Computed values

At the hybrid DFT (HSE06) level, In7Sn2 (P-31m) shows a cell volume per atom of 26.8 A^3/atom.

At the DFT (r2SCAN) level, orthorhombic AgCu4Pt4Ti (Pmmm) shows a cell volume per atom of 14.0 A^3/atom.

At the PET-OMAD-S (machine-learned potential) level, GaAl2PN2 (P3m1) shows a cell volume per atom of 13.3 A^3/atom.

At the DFT-PBEsol level, rhombohedral Cs2O8PbSe2 (R-3m) shows a cell volume per atom of 17.7 A^3/atom.

According to DFT (r2SCAN), rhombohedral BaO8S2Sr (R-3) (at a pressure of 5 GPa) has a cell volume per atom of 13.4 A^3/atom.

According to DFT (r2SCAN), CaCu2SiSe4 (I-42m) has a cell volume per atom of 23.1 A^3/atom.

According to hybrid DFT (HSE06), tetragonal Cs2I4Se (I4/mmm) has a cell volume per atom of 54.2 A^3/atom.

At the TM level, rhombohedral Ac2H4S (R-3m) shows a cell volume per atom of 16.2 A^3/atom.

According to hybrid DFT (HSE06), monoclinic CaLaPt4 (C2/m) has a cell volume per atom of 22.3 A^3/atom.

At the MACE-MPA-0 (machine-learned potential) level, hexagonal GaNiPt (P63/mmc) shows a cell volume per atom of 13.6 A^3/atom.

At the DFT (r2SCAN) level, trigonal Mg2SSe (P3m1) (3/3 SL) shows a cell volume per atom of 24.3 A^3/atom.

At the hybrid DFT (HSE06) level, tetragonal AlCu2Rh (I4/mmm) shows a cell volume per atom of 12.8 A^3/atom.

According to rev-vdW-DF2, rhombohedral RbRhS2 (R3m) has a cell volume per atom of 21.0 A^3/atom.

At the r²SCAN+D4 level, AuO (P42/mmc) shows a cell volume per atom of 15.0 A^3/atom.

According to r²SCAN+SOC, orthorhombic Ir5Ta3 (Amm2) (at a pressure of 3 GPa) has a cell volume per atom of 15.2 A^3/atom.

At the hybrid DFT (HSE06) level, double perovskite strontium aluminum tantalate shows a cell volume per atom of 11.8 A^3/atom.

According to DFT (r2SCAN), CdSb2 (I4122) (-0.75% biaxial strain in the (110) plane) has a cell volume per atom of 31.8 A^3/atom.

According to PET-MAD-S 1.6 (machine-learned potential), trigonal F3FrK2 (P-3m1) has a cell volume per atom of 22.4 A^3/atom.

According to SCAN+rVV10, orthorhombic AlNiZr2 (Pmm2) has a cell volume per atom of 17.8 A^3/atom.

According to DFT-PBEsol, AlGa2Ge (P4/mmm) has a cell volume per atom of 17.5 A^3/atom.

Experiment gives BaTiO3 (P4mm) a volume of 12.86 Å³/atom (diffraction). According to PET-OMat-S (machine-learned potential), tetragonal perovskite barium titanate has a cell volume per atom of 13.5 A^3/atom.

At the DFT (LDA) level, tetragonal NaRb5S2Te (P4/mmm) shows a cell volume per atom of 45.8 A^3/atom.

At the HSE12 level, orthorhombic Pt2W (Immm) shows a cell volume per atom of 15.0 A^3/atom.

According to hybrid DFT (HSE06), MgCu4Sn (F-43m) has a cell volume per atom of 14.7 A^3/atom.

In experiments on CsNdO2 (P63/mmc), the volume is 20.03 Å³/atom (diffraction). According to DFT-PBEsol, CsNdO2 (R-3m) has a cell volume per atom of 19.2 A^3/atom.

As measured, SO2 (Aea2) at ambient pressure has a volume of 18.45 Å³/atom (143 K, diffraction). At the DFT (LDA) level, orthorhombic sulfur dioxide (Aea2) (at a pressure of 3 GPa) shows a cell volume per atom of 13.2 A^3/atom.

At the hybrid DFT (HSE06) level, monoclinic Li2MgSe4Zr (P2/m) shows a cell volume per atom of 20.4 A^3/atom.

Experimentally, BiNbO4 (P-1) has a volume of 13.55 Å³/atom (diffraction). According to DFT (r2SCAN), β-bismuth niobate has a cell volume per atom of 13.7 A^3/atom.

According to r²SCAN+SOC, monoclinic GaIn3P2Sb2 (Cm) has a cell volume per atom of 28.7 A^3/atom.

At the r²SCAN0 level, rhombohedral CsNdSe2 (R-3m) shows a cell volume per atom of 34.6 A^3/atom.

According to DFT-PBEsol, monoclinic AlCl8Cu2Sc (C2) (remark: doubtful: it relaxed to a cell whose proportions differ from the given one's by over 8%) has a cell volume per atom of 25.3 A^3/atom.

According to DFT (LDA), trigonal AsGa2InN2 (P3m1) has a cell volume per atom of 15.8 A^3/atom.